Calculations on orthorhombic ordered In0.4Al0.6As0.6P0.4 (Imm2) (at p = 4 GPa) with DFT (PBEsol) (remark: without LO-TO splitting) yield a highest-frequency Γ mode without LO–TO splitting of 429 cm⁻¹.

With r²SCAN+SOC, we obtain for tetragonal intermetallic CaMg2Ga4 (I4/mmm) a formation energy of -0.26 eV per atom.

Calculations on hexagonal ordered Ba0.5Ca0.5As (P-6m2) (-1% strain applied along the [1-100] axis) with HSE06 hybrid DFT yield a calculated E_g of 0.49 eV.

With DFT (PBEsol), we obtain for monoclinic molybdenum vanadium silicide MoVSi2 (P2/m) (remark: without LO-TO splitting) a highest-frequency Γ mode without LO–TO splitting of 419 cm⁻¹.

With HSE12s, we obtain for tetragonal intermetallic SrHg2Al2 (I4/mmm) (remark: without LO-TO splitting) a highest-frequency Γ mode without LO–TO splitting of 214 cm⁻¹.

Calculations on A15 Mo3Pt (Pm-3n) with SG4 yield a formation energy of -0.12 eV per atom.

With DFT-LDA, we obtain for cubic intermetallic ZrFe2Ga (Fm-3m) (using the TiFe2Ga cell parameters) (remark: doubtful: a control may not isolate what it is meant to, or may not be quite as described) a net magnetization of 0.16 μ_B/atom.

With DFT (PBEsol), we obtain for monoclinic Rb4HClBr2 (P2/m) (-2% strain applied along the [001] axis) (remark: without LO-TO splitting) a highest-frequency Γ mode without LO–TO splitting of 453 cm⁻¹.

With r2SCAN meta-GGA, we obtain for tetragonal intermetallic Au2Cu2SnIn (I4mm) (remark: without LO-TO splitting) a highest-frequency Γ mode without LO–TO splitting of 172 cm⁻¹.

With r²SCAN+rVV10+SOC, we obtain for SrHfSe3 (P-1) a calculated minimum vertical band gap of 0.643 eV.

Calculations on triclinic Cu2ScInS3Te (P1) with PET-OMat-S (machine-learned potential) yield a bulk elastic modulus of 51 GPa.

With r2SCAN meta-GGA, we obtain for rhombohedral ordered Ga0.5In0.5S0.5Se0.5 (R3m) (remark: without LO-TO splitting) a highest-frequency Γ mode without LO–TO splitting of 232 cm⁻¹.

Calculations on orthorhombic intermetallic W2IrPt (Cmmm) with r²SCAN+SOC yield a DOS within ~0.2 eV of E_F of 0.544 states/eV per atom, a mean Fermi velocity ⟨v_F⟩ of 4.775 10⁵ m/s and an energy relative to the Pmm2 phase of 50.93 meV per atom.

Calculations on rhombohedral ordered Cs2S0.5Te0.5 (R-3m) with PET-OMat-S (machine-learned potential) yield a Voigt–Reuss–Hill shear modulus of 3.87 GPa, an isotropic Young's modulus in the Voigt–Reuss–Hill (VRH) scheme of 10.44 GPa, an elastic constant C11 of 15.15 GPa, an elastic constant C12 of 8.77 GPa, an elastic constant C13 of 9.64 GPa and an elastic constant C33 of 16.73 GPa.

Calculations on Ca2Rh3Pd (R-3m) with DFT (PBEsol) yield an elastic constant C33 of 225.2 GPa, an elastic constant C44 of 60.31 GPa, a ν_H of 0.310, a longitudinal sound speed in the polycrystalline material of 5.188 km s⁻¹, a transverse elastic wave velocity in the polycrystal of 2.720 km s⁻¹ and a θ_D from elastic constants of 349.2 K.

With r2SCAN meta-GGA, we obtain for rhombohedral LuZnPO (R-3m) a lowest zone-center optical phonon frequency (negative if imaginary) of 81.02 cm⁻¹, a mean electronic dielectric constant ε_∞ of 7.779 and an orientationally averaged refractive index in the long-wavelength limit of 2.789.

With HSE06+D3(BJ), we obtain for monoclinic Zr2PbGeS6Se2 (Cm) (at p = 6 GPa) a calculated minimum vertical band gap of 1.157 eV.

With DFT (PBEsol), we obtain for monoclinic potassium tin hafnium telluride K2SnHfTe4 (P2/m) a Voigt–Reuss–Hill shear modulus of 18.44 GPa, an isotropic Young's modulus in the Voigt–Reuss–Hill (VRH) scheme of 45.86 GPa, a highest Gamma-point phonon wavenumber of the calculated cell of 149.6 cm⁻¹, a ν_H of 0.243, a longitudinal sound speed in the polycrystalline material of 3.134 km s⁻¹ and a transverse elastic wave velocity in the polycrystal of 1.825 km s⁻¹.

With r2SCAN meta-GGA, we obtain for GaAl2N2Sb (Cm) a formation energy of -0.55 eV per atom.

Calculations on orthorhombic scandium indium boride Sc3InB4 (Pmmm) with OFR2 yield a cell volume per atom of 12.8 Å3/atom.

Calculations on orthorhombic magnesium zirconium nitride MgZr3N (Pmmm) with DFT (PBEsol) (remark: without LO-TO splitting) yield a highest-frequency Γ mode without LO–TO splitting of 584 cm⁻¹.

Calculations on L12 CrPt3 (Pm-3m) (+2.25% biaxial strain in the (110) plane) with HSE06 hybrid DFT yield a net magnetization of 0.71 μ_B/atom. In the lab, CrPt3 (Pm-3m) shows a net moment of 0.63 μB/atom (from the magnetisation, on an annealed alloy).

With r2SCAN meta-GGA, we obtain for orthorhombic Cu3SbTe2S2 (Cmm2) a DOS within ~0.4 eV of E_F of 0.457 states/eV per atom, a highest Gamma-point phonon wavenumber of the calculated cell of 269.3 cm⁻¹ and an energy of mixing ΔE_mix (reference states: Cu3SbS4 and Cu3SbTe4, both in space group P-43m) of 45.65 meV per atom.

With PET-OMat-S (machine-learned potential), we obtain for SrRhNiGa2 (I-4m2) a cell volume per atom of 19.1 Å3/atom.

With r²SCANh, we obtain for FrCsAt2 (P4/mmm) a cell volume per atom of 53.5 Å3/atom.

Calculations on trigonal rubidium gold sulfide RbAu3S2 (P-3m1) with HSE06 hybrid DFT yield a calculated minimum vertical band gap of 3.240 eV.

With r²SCAN+rVV10, we obtain for cubic intermetallic ScTiFe4 (F-43m) (remark: doubtful) a cell volume per atom of 13.8 Å3/atom.

Calculations on HfMoGe4 (C2/m) with HISS yield a cell volume per atom of 16.1 Å3/atom.

With HSE06 hybrid DFT, we obtain for monoclinic Ba4AsSe2F (P2/m) an avg. NN distance at the F site (6 neighbors) of 3.239 angstrom.

Calculations on monoclinic tin titanium telluride SnTiTe4 (P2/m) (at p = 1.5 GPa) with HSE06+D3(BJ) (remark: without LO-TO splitting) yield a highest-frequency Γ mode without LO–TO splitting of 278 cm⁻¹.

Calculations on La2Ag2SiZn (P3m1) (on the lattice of La2Ag2SiSn) with r2SCAN meta-GGA yield an avg. NN distance at the Zn site (3 neighbors) of 2.689 angstrom.

Calculations on rhombohedral magnesium scandium hafnium oxide MgSc2HfO6 (R3) with DFT (PBEsol) yield a bulk elastic modulus of 171 GPa.